DFT results

1. hexagonal close-packed Al: PW91 electronic DOS in a window of about ±0.2 eV centered on the Fermi energy 0.410 states/eV per atom, mean Fermi speed 15.10 10⁵ m/s
2. monoclinic PbSnTe$_2$ (space group C2/m, No. 12): MACE-MPA-0 (machine-learned potential) V/N 34 Å³/atom
3. orthorhombic ordered Ge$_{0.25}$Si$_{0.75}$O$_2$ (space group Cmmm, No. 65), $\mathrm{B_{Si}}$ (site 1 of 2), substituted fraction x = 1/6: r²SCAN a 6.029 Å, b-axis lattice constant 6.004 Å, c-axis lattice parameter 5.469 Å, average distance from the dopant site to its 6 nearest neighbors 1.892 Å, relative variation of the volume per atom 0.977 %
4. cubic Mg (space group Fm$\bar{3}$m, No. 225), $\mathrm{Sn_{Mg}}$, substituted fraction x = 1/27: GGA-PBEsol a 4.489 Å, average distance from the dopant site to its 12 nearest neighbors 3.161 Å, relative variation of the volume per atom 0.025 %
5. tetragonal ordered PbZr$_{0.5}$Ti$_{0.5}$O$_3$ (space group P4mm, No. 99), $\mathrm{V_{O}}^{0}$ (next to 1 Ti), 30-atom cell, μ$_i$ = μ$_i$(pure element): r2SCAN+rVV10 E$_{form}$ 5.1 eV
6. TiSn2S4Se2 (space group Cm): PBE+D3(BJ) average spacing between adjacent layers 5.807 Å
7. trigonal SrSi$_2$ (space group P$\bar{3}$m1, No. 164), $\mathrm{Sb_{Si}}$, substituted fraction x = 1/18: PET-OMAD-S (machine-learned potential) energy of substitution 0.6 eV
8. orthorhombic VWN$_2$ (space group Pmm2, No. 25), $\mathrm{Ti_{V}}$, substituted fraction x = 1/8: AM05 (remark: doubtful: it includes the strain energy of another functional's geometry) energy of substitution -1.3 eV
9. SnGe3 (space group C2/m), (001) surface, 21.4 Å film, hydrogen-capped: GGA-PBEsol slab thickness between the outermost non-H nuclei 19.54 Å, closest contact distance among atoms other than hydrogen 2.435 Å
10. monoclinic ordered BeSiAs$_{1.5}$P$_{0.5}$ (space group Pm, No. 6): GGA-PBEsol a 6.411 Å, b-axis lattice constant 3.725 Å, c-axis lattice parameter 6.454 Å
11. baddeleyite-type TaNO(001) slab, slab thickness = 7.6 Å: HSEsol calculated smallest direct gap 2.884 eV; vs observed: bulk TaNO (P21/c): smallest direct gap = 2.67 eV (powder, optical)
12. orthorhombic In$_2$AlAs$_2$Sb(100) slab (space group Imm2, No. 44), slab thickness = 6.5 Å: GGA-PBE calculated band gap 0.3 eV